Calculations on Zn2MgCdSe2Te2 (Cmm2, no. 35) with SevenNet-0+D3(BJ) (machine-learned potential) yield an average volume per atom of 27.7 Å3/atom. With PBE+D3(BJ), we obtain for WPI (P-6m2, no. 187) an average volume per atom of 19.5 Å3/atom. Calculations on CsReN2F2 (C2/c) (-2% uniaxial strain along [100]) with PET-OMat-S+D3(BJ) (machine-learned potential) (remark: doubtful: it relaxed to a cell whose proportions differ from the given one's by over 8%) yield an average volume per atom of 19.3 Å3/atom. With DFT-r2SCAN, we obtain for VNbN2 (Cm, no. 8) an average volume per atom of 9.7 Å3/atom. Calculations on AlScIn2O6 (P-6m2, no. 187) with DFT-r2SCAN yield an average volume per atom of 11.9 Å3/atom. With DFT-r2SCAN, we obtain for CdHg3S3Te (P3m1) an average volume per atom of 28.2 Å3/atom. With DFT-PBE, we obtain for CuNiZr (P-62m, no. 189) (uniaxial [1-100] strain of -1.5%) an average volume per atom of 15.1 Å3/atom. With WC, we obtain for In3Ag5Cu2 (Pm, no. 6) (pressure: 1.5 GPa) an average volume per atom of 18.0 Å3/atom. With DFT (LDA), we obtain for RuCoGeSi (Pmn2_1, no. 31) an average volume per atom of 12.8 Å3/atom. Calculations on ordered Si0.5Ge0.5 (P6_3/mmc, no. 194) with DFT (LDA) yield an average volume per atom of 17.2 Å3/atom. Calculations on Mg2SSe (P4/mmm) (-0.75% uniaxial strain along [110]) with DFT-PBE yield an average volume per atom of 19.8 Å3/atom. With DFT-PBEsol, we obtain for Ga2NiTa (I4/mmm, no. 139) an average volume per atom of 14.5 Å3/atom. With PBE+D3(BJ), we obtain for TiTa2Hf2Se10 (P3m1, no. 156) (+1.5% isotropic strain within the (0001) plane) an average volume per atom of 22.6 Å3/atom. With SevenNet-l3i5 (machine-learned potential), we obtain for CuPbAlAs2 (Pmmm) an average volume per atom of 26.2 Å3/atom. With PBE+D3(BJ), we obtain for ordered SnS0.5Se1.5 (P3m1, no. 156) an average volume per atom of 23.6 Å3/atom. Calculations on CuNi (P-6m2, no. 187) with DFT (LDA) yield an average volume per atom of 10.4 Å3/atom. Calculations on Sn2Ge3SiN8 (Cm, no. 8) with DFT-PBEsol yield an average volume per atom of 10.8 Å3/atom. With rev-vdW-DF2, we obtain for GePbO2 (P4mm, no. 99) an average volume per atom of 16.5 Å3/atom. Calculations on Mo2WNbGe8 (Pmmm, no. 47) (uniaxial [100] strain of +1%) with DFT-PBEsol yield an average volume per atom of 15.2 Å3/atom. Calculations on alpha-Ta2C (-1% isotropic strain within the (0001) plane) with PET-OMat-S (machine-learned potential) yield an average volume per atom of 13.7 Å3/atom. As measured, unstrained Ta2C (P-3m1) has a volume of 13.77 Å³/atom (293 K, diffraction). Calculations on Co7Hf4Ge6 (Im-3m, no. 229) (-1.5% isotropic strain within the (110) plane) with DFT-PBE yield an average volume per atom of 13.9 Å3/atom. With PBE+U, we obtain for RbSi3VO9 (P-6c2, no. 188) an average volume per atom of 13.9 Å3/atom. With GFN1-xTB (tight binding), we obtain for ordered W0.25Mo0.75Se2 (Pmm2, no. 25) (-1.2% isotropic strain within the (010) plane) (remark: doubtful: it relaxed to a cell whose proportions differ from the given one's by over 8%) an average volume per atom of 19.3 Å3/atom. Calculations on NbWV2O8 (Cmm2) (spins ferromagnetic) with DFT-PBEsol yield an average volume per atom of 10.6 Å3/atom. With PET-MAD-S 1.6 (machine-learned potential), we obtain for Zn2Au (I4/mmm, no. 139) (uniaxial [110] strain of +2.25%) an average volume per atom of 15.4 Å3/atom. With SevenNet-0 (machine-learned potential), we obtain for Zn3SSeTe (P3m1, no. 156) an average volume per atom of 24.3 Å3/atom. Calculations on HgCd3STe3 (Pm, no. 6) (-0.5% isotropic strain within the (100) plane) with Stillinger-Weber (force field) yield an average volume per atom of 31.3 Å3/atom. Calculations on GaIn3PAs3 (Pm, no. 6) (+1.2% isotropic strain within the (100) plane) with PET-MAD-S 1.6+D3(BJ) (machine-learned potential) yield an average volume per atom of 26.2 Å3/atom. With PBE+U, we obtain for EuLaZn5Sn (Cmcm) an average volume per atom of 22.4 Å3/atom. With PET-OMat-S (machine-learned potential), we obtain for Zr2Pb2N3F3 (Pmmm, no. 47) (pressure: 15 GPa) an average volume per atom of 13.9 Å3/atom. With DFT-PBEsol, we obtain for TiHfCaSrO6 (I-4, no. 82) an average volume per atom of 12.2 Å3/atom. Calculations on MnFeSSe (R3m, no. 160) (+2.4% isotropic strain within the (10-10) plane) with MACE-MPA-0 (machine-learned potential) yield an average volume per atom of 17.9 Å3/atom.